According to PET-OMAD-S (machine-learned potential), monoclinic Hg<sub>3</sub>Cd<sub>3</sub>Se<sub>2</sub>Te<sub>2</sub>S<sub>2</sub> [Cm] has an atomic volume of 29 Å3/atom.

According to HSE12s+SOC, Ta3Nb5 [P4/mmm] has an atomic volume of 18 Å3/atom.

According to r2SCAN+SOC, orthorhombic Zr<sub>2</sub>AlSi<sub>2</sub> (zirconium aluminum silicide) [Immm] has an atomic volume of 17 Å3/atom.

According to r2SCAN meta-GGA, Ba2La4SO7 [R3m] has an atomic volume of 22 Å3/atom.

At the r2SCAN meta-GGA level, CoCuGa2 [I-4m2] shows an atomic volume of 12 Å3/atom.

At the r2SCAN meta-GGA level, monoclinic W-Nb-Mo compound W<sub>4</sub>NbMo<sub>3</sub> [Cm] shows an atomic volume of 16 Å3/atom.

According to PET-OMat-S (machine-learned potential), GaAlAsSb [R3m] (-2% biaxial strain in the (0001) plane) has an atomic volume of 26 Å3/atom.

At the r2SCAN meta-GGA level, Zn2Si [P-3m1] shows an atomic volume of 14 Å3/atom.

According to vdW-DF-cx, V2AlC MAX phase [P63/mmc] has an atomic volume of 12 Å3/atom.

According to DFT (PBEsol), monoclinic In<sub>2</sub>BaTe<sub>2</sub>Se<sub>2</sub> [C2] has an atomic volume of 33 Å3/atom.

According to DFT (PBEsol), tetragonal ZnCN<sub>2</sub> [I-42d] (at a pressure of 4 GPa) has an atomic volume of 12 Å3/atom. As measured, ZnCN2 (I-42d) at ambient pressure has a volume of 13.16 Å³/atom (293 K, diffraction).

At the SevenNet-l3i5+D3(BJ) (machine-learned potential) level, monoclinic Bi<sub>4</sub>Se<sub>4</sub>IBr<sub>2</sub>Cl [Cm] shows an atomic volume of 32 Å3/atom.

According to WC, cubic BaCaAuSb (barium calcium gold antimonide) [F-43m] has an atomic volume of 30 Å3/atom.

According to r2SCAN meta-GGA, rhombohedral Zn<sub>2</sub>Cd<sub>2</sub>S<sub>3</sub>Te [R3m] has an atomic volume of 24 Å3/atom.

At the r2SCAN+SOC level, cubic ordered Al<sub>0.25</sub>In<sub>0.75</sub>Se [Pm-3m] shows an atomic volume of 24 Å3/atom.

At the DFT (PBEsol) level, CuAgHgGeS4 [I-4] shows an atomic volume of 21 Å3/atom.